First-principles data

intermetallic Ti4Al3 (space group #191) was studied in r²SCAN+rVV10, where its average volume per atom equals 16.1 Å^3/atom.

the titanium tin nitride Ti3SnN (space group #123) was studied in DFT (PBEsol), where its density equals 6.38 g/cm3, its energy above the convex hull of competing phases equals 106 meV/atom and its DOS(EF) equals 1.24 per eV per atom.

Within DFT (r2SCAN), the thorium iron silicide ThFeSi3 (space group #107) is found to have a net magnetization of 0.00 μB per atom.

Within DFT (r2SCAN), the lithium copper oxide LiCu2O2 (space group #62) is found to have a theoretical band-gap energy of 0.74 eV.

Within DFT (r2SCAN), the barium aluminum phosphide Ba3Al2P4 (space group #62) is found to have a formation energy per atom of -1.19 eV/atom.

Within hybrid DFT (HSE06), MgIn2GeN4 (space group #82) is found to have a theoretical Eg^dir of 1.98 eV.

MgAl2GeN4 (space group #31) was studied in hybrid DFT (HSE06), where its theoretical Eg^dir equals 4.87 eV, its density equals 3.90 g/cm3 and its energy above the convex hull of competing phases equals 6 meV/atom.

NiTaO4 (space group Cmmm) was studied in DFT (r2SCAN), where its maximum on-site magnetic moment equals 0.88 μ_B, its saturation magnetization equals 0.00 T and its min(E_non-FM) − EFM equals -23 meV per magnetic atom.

Within r²SCAN+rVV10, SrSbF5 (space group #57) is found to have an average volume per atom of 15.1 Å^3/atom. Experiment gives it a volume of 15.55 Å³/atom (diffraction).

antifluorite dipotassium monosulfide was studied in r²SCAN+rVV10, where its net magnetization equals 0.00 μB per atom.

intermetallic HfMn2 (space group #194) was studied in DFT (r2SCAN), where its negative of the reaction energy for N2 uptake equals 6.52 eV per molecule and its gravimetric N2 uptake in the first step equals 4.9 %.

Within r²SCAN+rVV10, NaSrPS4(10-1) (space group #11) is found to have a surface energy per unit area of 0.35 J/m².